Simulation summary

* Gd3Al5SnO14 (P321, trigonal): PBE+U maximum local spin moment 6.840 Bohr magnetons
* IrCo2Ni (P-6m2, hexagonal): PBE (remark: doubtful: it includes the strain energy of another functional's geometry) E_form 0.06 eV atom⁻¹
* NbSTe (P-6m2, hexagonal), P-6m2 order with 5% unlike pairs: PBE+D3(BJ) (remark: doubtful) electronic density of states near the Fermi level (within about 0.4 eV) 0.770 states/eV per atom
* Sn2S3Se, sheet: PBEsol computed VBM–CBM gap 1.04 eV
* CdSnO2 (P2_1/m, monoclinic), at 8 GPa: PBE atomic volume 15.9 A^3/atom
* YGaAl2N4 (C2/m, monoclinic), +0.5% uniaxial strain along [100]: PBEsol computed VBM–CBM gap 1.75 eV
* willemite-II Si3N4 (I-43d, cubic), +2% uniaxial strain along [111], other dimensions held: HSE06@PBE computed minimum direct band gap 5.560 eV; vs experimental value: unstrained Si3N4 (cubic spinel, Fd-3m): band gap 4.8 eV (powder, soft X-ray absorption and emission spectroscopy)
* HfZrO4 (Pc), +0.5% biaxial strain in the (010) plane: vdW-DF2 atomic volume 12.6 A^3/atom
* K3NbO8 (I-42m, tetragonal): PBE (remark: doubtful) hole effective mass (harmonic mean over directions) 4.192 m₀
* In3V3N8 (P-6, hexagonal): LDA (remark: doubtful: it includes the strain energy of another functional's geometry) E_form -0.65 eV atom⁻¹
* Ru2PtNi (P3m1), -0.5% biaxial strain in the (0001) plane: PBEsol (remark: doubtful: the average over energy may be far from the value at the Fermi level itself, and can even change the other way) electronic density of states near the Fermi level (within about 0.2 eV) 1.306 states/eV per atom
* cubic BaSnO3 (Pm-3m, cubic): PBE (remark: doubtful) low-frequency dielectric constant 22.6; vs experimental value: static permittivity 18 (perovskite, 298 K)
* Sr4As2O (I4/mmm, tetragonal), +1.5% uniaxial strain along [110]: HSE06@PBE computed VBM–CBM gap 1.90 eV
* SrFeO2 (P4/mmm), spins ferromagnetic: LDA E_form -2.29 eV atom⁻¹
* ordered Sn0.5Ge0.5O2 (Cmmm, orthorhombic): SevenNet-l3i5 (machine-learned potential) atomic volume 11.2 A^3/atom
* NbRu2Co3 (P3m1, trigonal): PBEsol electronic density of states near the Fermi level (within about 0.2 eV) 1.159 states/eV per atom, DOS spin polarization near E_F -7.11 %, maximum local spin moment 1.255 Bohr magnetons
* tetragonal CaTiO3 (I4/mcm), +0.75% uniaxial strain along [100]: PBE energy difference ΔE with respect to the unstrained lattice 0.431 meV per atom, σ_uniaxial (tensile > 0) 1.688 GPa
* LiMg (P-6m2, hexagonal), +1.5% biaxial strain in the (10-10) plane: r2SCAN electronic density of states near the Fermi level (within about 0.2 eV) 0.429 states/eV per atom, mean Fermi speed 8.792 10⁵ m/s, energy difference ΔE with respect to the unstrained lattice 0.388 meV per atom, mean in-plane stress σ_∥ (positive = tensile) 0.333 GPa
* ZrPtS4 (P2/m, monoclinic), -1.5% uniaxial strain along [010]: PET-MAD-S 1.6+D3(BJ) (machine-learned potential) energy difference ΔE with respect to the unstrained lattice 2.189 meV per atom, σ_uniaxial (tensile > 0) -2.258 GPa
* HfSnSi2O8 (P2, monoclinic): RPBE electron effective mass 0.50 m₀
* ordered Hf0.25Ti0.75N (P4/mmm, tetragonal), +0.5% biaxial strain in the (001) plane: SevenNet-0 (machine-learned potential) atomic volume 10.3 A^3/atom
* CoB (Cmcm, orthorhombic): PBE (remark: without LO-TO splitting) top zone-centre optical mode 683 1/cm
* CoAuAl3 (P3m1, trigonal), +2% uniaxial strain along [0001]: EAM (force field) energy difference ΔE with respect to the unstrained lattice 1.558 meV per atom, σ_uniaxial (tensile > 0) 1.389 GPa
* CuAu-I ordered In0.5Ga0.5As, +3% uniaxial strain along [110]: PBE computed VBM–CBM gap 0.00 eV; vs experimental value: unstrained In0.5Ga0.5As (alloy, F-43m): band gap 0.81 eV